Calculated properties

According to r2SCAN, SrBe2TiO5 (space group R3m) has a volume of 10.2 Å³ per atom.

According to PBE, La2AuIn (space group No. 225) has a volume of 29.5 Å³ per atom.

According to r2SCAN, LaMgAl (space group No. 74) has a volume of 24.9 Å³ per atom.

At the r2SCAN level, Rb2PdF5 (space group No. 123) shows a volume of 19.3 Å³ per atom.

At the r2SCAN level, Hf3Co (space group No. 121) shows a volume of 18.8 Å³ per atom.

At the HSE06 level, BaBi3O5Cl (space group Cm) shows a volume of 20.6 Å³ per atom.

According to r2SCAN, MnCoIrSi (space group No. 166) has a volume of 12.3 Å³ per atom.

At the r2SCAN level, ScU2B3N3 (space group No. 63) shows a volume of 11.2 Å³ per atom.

According to r2SCAN+rVV10, Cs2RbCl3 (space group No. 164) has a volume of 39.2 Å³ per atom.

At the r2SCAN level, Mg4MnO5 (space group No. 87) shows a volume of 9.7 Å³ per atom.

At the r2SCAN level, KInSn2 (space group I-42d) shows a volume of 32.6 Å³ per atom.

According to r2SCAN+U+rVV10, bismuth nickel oxide (BiNiO3) (space group No. 161) has a volume of 11.4 Å³ per atom.

At the r2SCAN level, Ba2Sc2O5 (space group No. 123) shows a volume of 15.7 Å³ per atom.

At the r2SCAN level, Sc2Zr2NiC5 (space group No. 8) shows a volume of 12.2 Å³ per atom.

At the r2SCAN+U level, VBrCl (space group No. 109) shows a volume of 24.5 Å³ per atom.

Experimentally, Na2C2O4 (P21/c) has a volume of 11.92 Å³/atom (295 K, diffraction). According to PBE0, disodium oxalate (Na2C2O4) (space group No. 71) has a volume of 12.3 Å³ per atom.